Calculated properties

crystal  symmetry  case  functional  remark  result  expt.
a single W adatom on W(110) with Ni in a quarter of its top layer  -  -  PBEsol  not checked against measurements; the added element's arrangement is assumed  minimum activation energy for surface diffusion by hopping 1.539 eV; activation energy for adatom exchange with a surface atom 1.458 eV  -
an isolated pair of neutral Zr and Cs atoms  -  lowest electronic state found, relative to the separate atoms  scalar-relativistic Hartree-Fock  not checked against measurements  interaction energy at a separation of 0.8 Å 652.0 eV; interaction energy at a separation of 0.9 Å 424.3 eV; interaction energy at a separation of 1 Å 287.0 eV; interaction energy at a separation of 1.1 Å 198.5 eV; interaction energy at a separation of 1.2 Å 139.4 eV; interaction energy at a separation of 1.3 Å 97.82 eV  -
amorphous HfO2 with 6.7 OH per nm²  -  N atom (in C11H24HfN3; bonded to H, 2 C and Hf; donating an H bond to O) of reacted HfCp(NMe2)3 (split into C9H17HfN2 (on O) and C2H7N (with H from the slab, with no bond to the surface)), coverage 0.84 per nm²  r2SCAN ΔSCF on r2SCAN+rVV10 geometries  not checked against measurements; one small patch, and a learned potential made the glass; other products may be lower  shift in N 1s core-electron binding energy (CEBE) from N coordinated to 2 C and one Hf in an isolated HfCp(NMe2)3 molecule 0.54 eV; N 1s core-level shift in the initial-state approximation, referenced to N bonded to 2 C and Hf in gaseous tris(dimethylamido)cyclopentadienylhafnium 0.97 eV; final-state contribution to the N 1s core-level shift relative to N bonded to 2 C and Hf in gas-phase HfCp(NMe2)3 -0.43 eV  -
gaseous GeMeI3  -  name: triiodo(methyl)germane  ωB97M-V//ωB97X-D3(BJ)  not checked against measurements; probably a little low, as the bonds to iodine come out too short  vertical electron affinity (VEA) 0.87 eV; vertical detachment energy (VDE) of the anion 2.82 eV  -
IrO2  P42/mnm  interstitial Cu  RPBE on r2SCAN geometries  not checked against measurements; a structure wasn't relaxed in its final electronic state  E_sol(Cu) vs. bulk Cu 3.09 eV  -
glassy InGaZnO₄  -  Zn atom (bonded to 4 O at 1.90 to 2.05 Å), quenched structure 7, no defects  r2SCAN  such values missed their lab check; a learned potential made the glass; the sign means little, as η is near 1  QCC C_Q for Zn-67 18.9 MHz; η_Q 0.97  -
GaN (wurtzite), Nd content 25% of cation sites  -  stress-free, Ga₃₆Nd₁₂N₄₈ SQS supercell, one configuration  PBEsol  the same calculation in r2SCAN+rVV10 missed its lab check  ε∞ (E ⊥ c) 6.99; ε_∞,∥ 7.01  -
substitutional F on the O site in amorphous Ga-Zn-O (Ga:Zn = 1:5)  -  O site originally coordinated by Ga (1.84 Å) and three Zn (1.96, 2.06 and 2.15 Å)  HSE06 (relaxed in HSE06)  a learned potential made the glass; not checked against measurements; one site in one model; the ion has left its site, so it's more like an interstitial near a neutral vacancy  (1+/1-) thermodynamic transition level below the conduction band edge -0.07 eV  -
wurtzite-structure ZnO containing 8.33 at.% lithium and 8.33 at.% aluminum relative to total cations  -  stress-free, Zn₄₀Li₄Al₄O₄₈ SQS supercell, one configuration  PBEsol  not checked against measurements  ε_11^S (static, ⊥ c) 9.61; ε_∥(0) for E ∥ c at fixed strain 10.74  -
LaOs2Si2  I4/mmm  -  r2SCAN  -  a-axis lattice constant 4.233 angstrom; unit-cell parameter c 10.024 angstrom  a = 4.199 Å
isolated slab with 8 metal-atom layers built from bulk P21/c Hf₀.₅Zr₀.₅O₂ in the (110) orientation  -  clean slab, biaxial strain ε = +1.5%, Hf planes alternating with Zr planes  r2SCAN+rVV10  this method missed its lab check  percentage change from bulk in the separation of cation layers 1 and 2 (labelled from the surface whose vacuum level is higher) -17.9 %; percentage change from bulk in the separation of cation layers 2 and 3 (labelled from the surface whose vacuum level is higher) 7.8 %; percentage change from bulk in the separation of cation layers 3 and 4 (labelled from the surface whose vacuum level is higher) -5.8 %; percentage change from bulk in the separation of cation layers 4 and 5 (labelled from the surface whose vacuum level is higher) 3.2 %; percentage change from bulk in the separation of cation layers 5 and 6 (labelled from the surface whose vacuum level is higher) -5.8 %; percentage change from bulk in the separation of cation layers 6 and 7 (labelled from the surface whose vacuum level is higher) 7.5 %  -
amorphous Si4O5N2  -  one HCl molecule  rev-vdW-DF2 on r2SCAN+rVV10 geometries  not checked against measurements; a learned potential made the glass; for the intact gas, which may also react with the glass  solution energy at the most stable site (relative to the free gas, negative if bound, median of 5 cells) -0.21 eV  -